Calculated properties

When monoclinic Cd2(CN2)F2 (No. 12) is calculated with DFT-r2SCAN, the density is 4.95 g/cm³, the energy above competing phases is 36 meV/atom and the cohesive energy is 4.06 eV/atom. We ran r2SCAN+U on monoclinic Na5Fe2Au3O10 (No. 12) and found that its formation energy is -1.23 eV/atom. In experiments on FeF2 (amorphous), the saturation moment per atom is 1.3 μB (film, approximate; saturated at high field, below 21 K, magnetization). We ran DFT-PBE on monoclinic FeF2 (iron(II) fluoride) (No. 8) and found that its magnetic moment is 0.00 μB/atom. We ran r2SCAN+U on monoclinic FeAlSb2O8 (No. 10) and found that its magnetic moment is 0.00 μB/atom. We ran r2SCAN+D4 on monoclinic C2H5NCl (No. 12) and found that its magnetic moment is 0.00 μB/atom. We ran HSEsol on CsTlWO4 (Cm) and found that its calculated least direct gap is 4.80 eV, its calculated band gap with spin-orbit coupling is 4.48 eV, its density is 6.43 g/cm³ and its energy above competing phases is -5 meV/atom. We ran r2SCAN+U on orthorhombic BeAl2VO6 (No. 33) and found that its density is 4.03 g/cm³ and its energy above competing phases is 8 meV/atom. We ran DFT-r2SCAN on Ho3InN (Pm-3m) and found that its density is 9.59 g/cm³ and its states at Fermi level is 0.37 per eV per atom. We ran HSEsol on cubic Cs2TlLaI6 (No. 225) and found that its volume is 52.9 Å³/atom. As measured, VF3 (R-3c) has a volume of 12.95 Å³/atom (diffraction). We ran r2SCAN+U on rhombohedral VF3 (vanadium(III) fluoride) (No. 167) and found that its volume is 12.6 Å³/atom. We ran r2SCAN+U on tetragonal K2V4O9 (No. 82) (remark: the magnetic order is undecided) and found that its magnetic moment is 0.27 μB/atom. We ran PBE0 on rhombohedral EuSiF6 (No. 166) and found that its band gap by PBE0 is 5.43 eV. When rhombohedral TlLaSe2 (No. 166) is calculated with HSEsol, the volume is 31.1 Å³/atom. We ran DFT-PBE on triclinic Fe2Hf2Ta2O11 (No. 2) and found that its largest atomic moment is 3.25 μB, its magnetisation is 0.00 T and its lead of parallel spins over the best other order is -58 meV per magnetic atom. When rhombohedral CaScON (No. 160) is calculated with a learned potential, on a structure that the potential relaxed and DFT didn't, the volume by a learned potential, on a structure that it relaxed and DFT didn't is 12.54 Å³ per atom, the formation energy by a learned potential, on a structure that it relaxed and DFT didn't is -2.573 eV per atom and the energy above rivals by a learned potential, on a structure that it relaxed and DFT didn't is 138 meV per atom. We ran r2SCAN+U on tetragonal Cs2ZnMnF6 (No. 123) and found that its largest atomic moment is 4.29 μB, its magnetisation is 0.00 T and its lead of parallel spins over the best other order is -9 meV per magnetic atom. When orthorhombic W4GeTe (No. 51) is calculated with DFT-PBE, the magnetic moment is 0.00 μB/atom. When hexagonal TiPtAl (No. 194) is calculated with DFT-r2SCAN, the formation energy is -0.98 eV/atom. In the lab, HgSe (F-43m) shows a band gap of 0.0 eV (zero-gap material). When rhombohedral HgSe (mercury selenide) (No. 148) is calculated with DFT-HSE06, the calculated least direct gap is 1.18 eV. We ran DFT-r2SCAN on tetragonal SrCoPH (No. 129) and found that its volume is 15.9 Å³/atom. We ran HSE06 under pressure (with r2SCAN's cells and pressures) on tetragonal Li2GaAlTe4 (No. 82) and found that its HSE06 gap's slope with the logarithm of the volume is 1.16 eV and its least direct HSE06 gap's slope with the logarithm of the volume is -3.00 eV. We ran DFT-r2SCAN on Cs3Li3SbAs (R3m) and found that its density is 3.44 g/cm³, its energy above competing phases is 50 meV/atom and its cohesive energy is 2.15 eV/atom. When ScVRe (Cmcm) is calculated with DFT-r2SCAN, the formation energy is -0.21 eV/atom. When rhombohedral AgPdF3 (No. 167) is calculated with DFT-HSE06, the calculated band gap is 3.43 eV. When rhombohedral HoTa3WC5 (No. 160) (non-spin-polarized) is calculated with DFT-PBE, the formation energy is -0.40 eV/atom. Experimentally, CaMg2N2 (P-3m1) has a band gap of 3.25 eV (powder, optical reflectance). When trigonal CaMg2N2 (calcium magnesium nitride) (No. 164) is calculated with DFT-r2SCAN, the calculated least direct gap is 2.77 eV. When triclinic Cu2Hg(CN)4 (No. 1) is calculated with r2SCAN+rVV10, the density is 3.91 g/cm³ and the cohesive energy is 4.89 eV/atom. When rhombohedral Li3CrF6 (No. 148) is calculated with r2SCAN+U, the formation energy is -3.13 eV/atom. We ran r2SCAN+U on orthorhombic Li2Fe2(PO4)(P2O7) (No. 38) and found that its largest atomic moment is 3.77 μB, its magnetisation is 0.00 T and its lead of parallel spins over the best other order is -6 meV per magnetic atom. We ran r2SCAN+rVV10 on rhombohedral LaCuTc2O6 (No. 155) and found that its volume is 11.6 Å³/atom. When KCoCl3 (P4/mmm) is calculated with r2SCAN+rVV10, the calculated band gap is 1.51 eV. We ran HSEsol on K2SbBrCl5 (P-1) and found that its calculated band gap is 0.97 eV.